Crystal, Space group, System, Method, Remark, Result, lab value
La3Cu3BiSb3, R3c, (10-11) face, r2SCAN meta-GGA, -, surface energy 1.04 J m⁻², -
LiGeS, P-3m1, -, r2SCAN meta-GGA, -, net magnetic moment μ 0.00 μ_B/atom, -
MnGe3O8, Cmmm, (010) face, r2SCAN meta-GGA, -, ionization energy 7.72 eV, -
Ta2CN, P63/mmc, (10-12) surface, r2SCAN meta-GGA, -, surface energy 2.61 J m⁻², -
magnesium nitrate, Pa-3, -, HSE06 hybrid DFT, -, net magnetic moment μ 0.00 μ_B/atom, -
ordered Mg0.5Zn0.5Br2, P2/m, (11-1) face, r2SCAN meta-GGA, -, surface energy 0.13 J m⁻², -
WN, Pm-3m, spin-orbit: if heavy, "the bands' velocities (r2SCAN, with PBEsol's spin-orbit correction)", -, "plasma frequency ωp (r²SCAN, with any spin-orbit correction) 5.42 eV", -
BaSn2P2, R-3m, -, r2SCAN+rVV10, -, G 35 GPa; elastic modulus 84 GPa, -
selenium oxydifluoride, Pca2_1, -, the Bethe-Salpeter equation (on r2SCAN's bands), -, "Bethe-Salpeter binding energy Eb of the first singlet exciton 1.771 eV; exciton singlet–triplet splitting 791.6 meV; f_osc (first bright exciton, optimal polarization) 1.8 per nm³; total oscillator strength of the lowest bright exciton 0.59 per nm³; energy of the first non-dark singlet exciton relative to the lowest singlet 29 meV; energy offset ΔE of the lowest optically bright exciton from the lowest singlet state 29 meV", -
Lu2Mo2O7, I4_1/a, -, "r2SCAN+U, at 300 K with vibrations", -, r2SCAN+U volume at 300 K including vibrational effects 12.24 Å^3/atom, -
TaMn2B4, Immm, -, r2SCAN meta-GGA, -, average volume per atom 8.8 Å^3/atom, -
Sc3HfN4, Cmmm, -, GGA-PBEsol, -, G 180 GPa; elastic modulus 428 GPa, -
Sr7Al6HfO18, R-3, -, DD-RSH-CAM with spin-orbit coupling, -, computed band gap Eg 7.09 eV, -
BaPbLa2Ga2O8, P2/m, (012) face, r2SCAN meta-GGA, -, surface energy 0.88 J m⁻², -
Cu3TiTa3O11, C222_1, -, r2SCAN meta-GGA, -, bulk elastic modulus 216 GPa, -
YHSe, P-6m2, "temperature: 300, grain: 20", "Boltzmann equation in PET-MAD, on a structure that the potential relaxed and DFT didn't", -, "orientationally averaged lattice thermal conductivity κ_lat with grain-boundary scattering (d = 20 nm, T = 300 K, ML potential, BTE) 6.47 W/m-K", -
YSiHBrF3, P2/m, -, "r2SCAN with independent particles and HSE06's gap, at long wavelengths", -, IPA birefringence Δn(0) in the static limit 0.182; independent-particle refractive index in the long-wavelength limit 1.69, -
LaAuO2, R-3m, -, r2SCAN meta-GGA, -, ΔEf -2.37 eV per atom, -
ZnGeTeO6, P4_2nm, temperature: 300, "Boltzmann equation in PET-MAD, on a structure that the potential relaxed and DFT didn't", -, "relative weight of the Wigner coherence term in κ_lat at 300 K (BTE with an ML interatomic potential) 2.64 %; MLIP-BTE ratio of four-phonon to total scattering for heat-conducting modes at T = 300 K 3.8 %; κ-weighted median phonon MFP (MLIP, BTE, 300 K) 65.2 nm; a-axis lattice thermal conductivity at 300 K (BTE, machine-learned potential) 15.01 W/m-K; lattice thermal conductivity along the b axis at 300 K from the Boltzmann transport equation with a machine-learning potential 15.01 W/m-K; lattice thermal conductivity along [001] at 300 K obtained by solving the BTE with MLIP force constants 17.32 W/m-K", -
Be2SiC2, P4_2/nmc, -, r2SCAN meta-GGA, -, bulk elastic modulus 199 GPa, -
BaYMg3AgSb4, P2_1/m, temperature: 300, "Boltzmann equation in PET-MAD, on a structure that the potential relaxed and DFT didn't", -, "relative weight of the Wigner coherence term in κ_lat at 300 K (BTE with an ML interatomic potential) 10.53 %; MLIP-BTE ratio of four-phonon to total scattering for heat-conducting modes at T = 300 K 10.6 %; κ-weighted median phonon MFP (MLIP, BTE, 300 K) 33.5 nm; a-axis lattice thermal conductivity at 300 K (BTE, machine-learned potential) 1.25 W/m-K; lattice thermal conductivity along the b axis at 300 K from the Boltzmann transport equation with a machine-learning potential 1.68 W/m-K; lattice thermal conductivity along [001] at 300 K obtained by solving the BTE with MLIP force constants 1.28 W/m-K", -
germanium monoselenide, Cmcm, -, r2SCAN+D4, -, bulk elastic modulus 26 GPa, GeSe (Pnma): bulk modulus = 37.9 GPa
CdZnGe2P4, I-4, (101) surface, r2SCAN meta-GGA, -, surface energy 0.79 J m⁻², -
HfWRe2N6, C2221, (113) surface, r2SCAN meta-GGA, may be polar, surface energy 2.41 J m⁻², -
Cu2ZnO2, P4_12_12, -, r2SCAN meta-GGA, -, average volume per atom 12.0 Å^3/atom, -
Na3LiBe2F8, P2_1/c, -, r2SCAN meta-GGA, -, ρ 2.69 g/cm3; formation energy ΔEcp relative to the most competing phases -1 meV/atom; cohesion energy 4.66 eV per atom, -
AuAlTe2, I-42d, -, r2SCAN meta-GGA, -, bulk elastic modulus 56 GPa, -
CaAg5, F-43m, -, GGA-PBEsol, -, net magnetic moment μ 0.00 μ_B/atom, -
Rb3KLi2Fe2F12, P4/nmm, -, r2SCAN meta-GGA, -, average volume per atom 13.5 Å^3/atom, -
CaRhIr, Cmcm, spin-orbit: if heavy, "the Boltzmann equation for a metal (r2SCAN, scaled by Ziman's formula, with PBEsol's spin-orbit correction)", -, "Ziman resistivity ρe-ph at T = 77 K (r²SCAN plus SOC correction, if any) 6.10 μΩ cm", -
LaYTi2O5S2, P4/nmm, -, r2SCAN meta-GGA, -, electronic part of the relative permittivity (εel) 6.19; lowest optical phonon frequency at Γ 38 1/cm; highest Γ-point phonon frequency including LO–TO splitting 1026 1/cm, -
Cr3CN2, P4/mmm, (001) surface, r2SCAN meta-GGA, -, surface energy 0.21 J m⁻², -